Computed values

Within r2SCAN, hexagonal iron(II) carbodiimide (P6₃/mmc, hexagonal) (remark: not the ground state) is found to have a total magnetic moment per atom of 1.00 μB per atom. Within r2SCAN, orthorhombic Fe₆In₂SnPb₃ (Imm2, orthorhombic) (remark: not the ground state) is found to have an a of 5.396 Å, a lattice constant b of 9.279 Å, a lattice constant c of 9.361 Å, a crystallographic density Dx of 9.247 g/cm3, a mean nearest-neighbour distance of 2.702 Å and a shortest In–neighbor distance in the first coordination shell of 2.698 Å. Within PBEsol, AgY3As2Te2 (P-4m2) (remark: doubtful: it relaxed to a cell whose proportions differ from the given one's by over 8%) is found to have a harmonic mean of the directional hole effective masses of 0.622 m_0. Within SevenNet-l3i5 (machine-learned potential), trigonal BaRuPtO₆ (P3̄1c, trigonal) is found to have an enthalpy of formation of -1.27 eV/atom. orthorhombic La₄PtO₈ (Cmmm, orthorhombic) was studied in r2SCAN+rVV10, where its atomic volume equals 14.3 Å³ per atom. Within PBEsol, orthorhombic HgZn₄S₃Se₂ (Imm2, orthorhombic) (ε_biax = +2.4% in the (100) plane, all other strains zero) is found to have an elastic strain energy of 11.28 meV/atom and a ⟨σ∥⟩ (tension positive) of 3.487 GPa. Within HSE06, monoclinic Mn₂SiGe (P2₁, monoclinic) is found to have a total magnetic moment per atom of 1.21 μB per atom. When MnSi0.5Ge0.5 (alloy, B20 cubic chiral, P213) is measured, the saturation moment per atom is 0.5 μB (high-field magnetization). monoclinic Ti₅Cr₃C₂N₂ (C2, monoclinic) was studied in HSE06 (remark: doubtful), where its largest single-site spin moment (m_max) equals 2.786 μB. Within r2SCAN+D3(BJ), orthorhombic MoNbS₄ (Amm2, orthorhombic) is found to have an atomic volume of 18.7 Å³ per atom. cubic Cs₃SF (Pm3̄m, cubic) was studied in WC, where its harmonic mean of the directional hole effective masses equals 0.797 m_0, its Hill shear modulus equals 9.71 GPa, its Hill-averaged Young's modulus equals 25.16 GPa, its elastic stiffness coefficient c11 equals 45.57 GPa and its elastic stiffness coefficient c12 equals 7.97 GPa. tetragonal Mn₅GaAl₄ (P4/mmm, tetragonal) was studied in PBEsol (remark: doubtful: the cell is unstable against strain in DFT), where its elastic stiffness coefficient c11 equals 156.0 GPa, its elastic stiffness coefficient c12 equals 184.7 GPa, its elastic stiffness coefficient c13 equals 158.1 GPa, its elastic stiffness coefficient c33 equals 202.3 GPa and its elastic stiffness coefficient c44 equals 104.0 GPa. monoclinic C₂H₈N₂ (P2₁/c, monoclinic) was studied in HSE06+D3, where its a equals 5.000 Å, its lattice constant b equals 5.109 Å, its lattice constant c equals 7.079 Å, its crystallographic density Dx equals 1.183 g/cm3, its mean nearest-neighbour distance equals 1.056 Å and its lattice angle β of the conventional cell equals 111.0 degrees. Experimentally, it has a = 5.102, b = 7.197, c = 5.535 Å (274 K, X-ray diffraction, on the paper's own axes). tetragonal zinc telluride (P4₂/mnm, tetragonal) was studied in TASK, where its calculated direct band gap equals 2.845 eV. Experiment gives ZnTe (F-43m) a band gap of 2.2 eV (approximate). Li2Ti3TaO8 (P4332) was studied in PBEsol (remark: without LO-TO splitting), where its highest phonon wavenumber at q = 0 (without LO–TO splitting) equals 624 cm^-1. rhombohedral CoPt (R3̄m, rhombohedral) (under 9 GPa pressure) was studied in PBEsol, where its atomic volume equals 12.6 Å³ per atom. Experiment gives CoPt (P4/mmm) at ambient pressure a volume of 13.34 Å³/atom (diffraction). Within PBEsol, monoclinic RbCrSe₂ (C2/c, monoclinic) is found to have an atomic volume of 28.5 Å³ per atom. Within rVV10, triclinic C₁₆H₁₁ClO (P1, triclinic) (-1% (001) biaxial strain) (remark: doubtful) is found to have an electron band mass of 6.26 m_0. tetragonal Pt₄Ag₃Sn (I4/mmm, tetragonal) was studied in HSE06, where its calculated band gap Eg equals 0.00 eV. Within PET-OMat-S (machine-learned potential), chalcopyrite cadmium germanium arsenide (-1.2% (100) biaxial strain) is found to have an atomic volume of 26.1 Å³ per atom. Within PBEsol, triclinic BaSbH (P1, triclinic) (+1.5% (010) biaxial strain) is found to have an a of 5.445 Å, a lattice constant b of 5.416 Å, a lattice constant c of 6.638 Å, a crystallographic density Dx of 5.102 g/cm3, a mean nearest-neighbour distance of 2.142 Å and a shortest Sb–neighbor distance in the first coordination shell of 2.674 Å. Within HSE06, orthorhombic BaYGe₂ (Cmcm, orthorhombic) is found to have a calculated band gap Eg of 0.00 eV. Within OFR2, tetragonal Sc₂FeGa₄Sn₂ (I4/mmm, tetragonal) (ε_biax = +1.5% in the (001) plane, all other strains zero) (remark: doubtful) is found to have a DOS within ~0.2 eV of EF of 0.261 states/eV per atom. Within SOGGA, LiCuSnTe3 (P21/m) is found to have an atomic volume of 25.5 Å³ per atom. Pt3Al (I4/mmm) was studied in r2SCAN, where its crystallographic density Dx equals 17.02 g/cm3, its mean nearest-neighbour distance equals 2.750 Å, its a equals 3.951 Å, its lattice constant c equals 7.654 Å and its average nearest-neighbor distance at the 12-coordinate Pt site equals 2.765 Å. Experiment gives Pt3Al (phase not stated) a density of 17.453 g/cm³ (X-ray). orthorhombic Ca₂Pt₂Hg (Immm, orthorhombic) (cell parameters taken from Ca₂Pt₂Zn) was studied in PBEsol, where its compression modulus equals 120 GPa. Within PET-MAD-S 1.6+D3(BJ) (machine-learned potential), rhombohedral C₄Si (R3m, rhombohedral) (+2.4% strain applied along the [0001] axis) is found to have an elastic strain energy of 11.90 meV/atom and a uniaxial stress (+ tensile, − compressive) of 21.10 GPa. tetragonal EuAg₂Ga₂ (I4/mmm, tetragonal) was studied in PET-OMat-S (machine-learned potential) (remark: without LO-TO splitting), where its highest phonon wavenumber at q = 0 (without LO–TO splitting) equals 192 cm^-1. monoclinic AgAuSrO₂ (C2/c, monoclinic) was studied in SCAN+rVV10, where its harmonic mean of the directional hole effective masses equals 0.482 m_0. Within rev-vdW-DF2, CaSnCl4 (C2/m) is found to have an average nearest-neighbor distance at the 3-coordinate Cl site of 2.807 Å. Within PET-OMAD-S (machine-learned potential), orthorhombic GaAl₆P₂As₅ (Imm2, orthorhombic) is found to have a θD^el of 384.3 K. orthorhombic W₃MoO₁₂ (Pmmm, orthorhombic) (+1.6% (010) biaxial strain) was studied in LDA, where its calculated band gap Eg equals 0.24 eV. tetragonal FeGeAl (I4mm, tetragonal) was studied in PBEsol, where its enthalpy of formation equals -0.23 eV/atom.